At the HSE level, alpha-tellurium(IV) oxide shows a V/N of 15 Å3/atom. As measured, it has a volume of 14.70 Å³/atom (diffraction).

According to GGA-PBEsol, EuSnF7 (P21) has a V/N of 16 Å3/atom. In the lab, it shows a volume of 15.08 Å³/atom (293 K, diffraction).

According to PET-OMat-S (machine-learned potential), RbMgAs (P4/nmm) has a V/N of 30 Å3/atom.

At the r²SCAN level, Mg3Zr4 (I4/mmm) shows a V/N of 23 Å3/atom.

According to GGA-PBEsol, La2AgSi3 (P-6m2) has a V/N of 22 Å3/atom.

According to DFT-LDA, SrCaNH (Imma) has a V/N of 17 Å3/atom.

At the SevenNet-0 (machine-learned potential) level, VPtB (Cmcm) shows a V/N of 11 Å3/atom.

According to rVV10, V2MoSe6 (C2/m) has a V/N of 21 Å3/atom.